First-principles data

In the lab, BaCl2 (Pnma) shows a bulk modulus of 47.2 GPa. Within r²SCAN+rVV10, cubic barium dichloride is found to have a K_0 of 34 GPa.
Within r2SCAN, monoclinic Sc5Pd2 [C2/c, no. 15] is found to have a K_0 of 66 GPa.
grumiplucite (Bi2HgS4) was studied in r²SCAN+rVV10, where its K_0 equals 36 GPa.
Within r2SCAN, LaWN3 [R3c] is found to have a K_0 of 181 GPa.
gillespite-type CaCrSi4O10 was studied in r²SCAN+U, where its K_0 equals 107 GPa.
CaPbTi2O6 [Amm2] was studied in PBEsol, where its K_0 equals 84 GPa.
In the lab, MgCO3 (R-3c) shows a bulk modulus of 114 GPa (Voigt-Reuss-Hill average of ultrasonic constants). Within r²SCAN+U, magnesite (magnesium carbonate) [R-3c, no. 167] is found to have a K_0 of 117 GPa.
Within r2SCAN, Sb3O3Se [R-3] is found to have a K_0 of 22 GPa.
LaRhSi [P213] was studied in r²SCAN+rVV10, where its K_0 equals 109 GPa.
In experiments on GaN (P63mc), the bulk modulus is 195 GPa (wurtzite). Within r2SCAN, wurtzite gallium mononitride is found to have a K_0 of 197 GPa.
orthorhombic CuGeAsTe [Pca21, no. 29] was studied in r²SCAN+rVV10, where its K_0 equals 66 GPa.
orthorhombic Bi2ZnO5 [Pbca, no. 61] was studied in r2SCAN, where its K_0 equals 107 GPa.
tetragonal Ag2MgSnS4 [P-42m, no. 111] was studied in r2SCAN, where its K_0 equals 57 GPa.
Within r²SCAN+U, Li2VF4 [Imma] is found to have a K_0 of 63 GPa.
cubic Mg7Ga [Fm-3m, no. 225] was studied in r2SCAN, where its K_0 equals 42 GPa.
hexagonal Mn3Ni [P63/mmc, no. 194] was studied in r2SCAN, where its K_0 equals 113 GPa.
monoclinic CuAlSeS [Cc, no. 9] was studied in r²SCAN+rVV10, where its K_0 equals 83 GPa.
Zr6C2N [P42/mnm] was studied in r2SCAN, where its K_0 equals 168 GPa.
Within r²SCAN+rVV10, orthorhombic ordered Sr0.75Ca0.25O [Cmmm, no. 65] is found to have a K_0 of 101 GPa.
hexagonal Hf4InC3 [P63/mmc, no. 194] was studied in r2SCAN, where its K_0 equals 174 GPa.
Within r2SCAN, CaCu2Si [P21/c] is found to have a K_0 of 88 GPa.
tetragonal Hf5Te4 [I4/m, no. 87] was studied in r²SCAN+rVV10, where its K_0 equals 88 GPa.
orthorhombic MgPd2Sn2 [Pmmn, no. 59] was studied in r2SCAN, where its K_0 equals 99 GPa.
Within r²SCAN+rVV10, monoclinic Cs3SnTe3 [C2/c, no. 15] is found to have a K_0 of 13 GPa.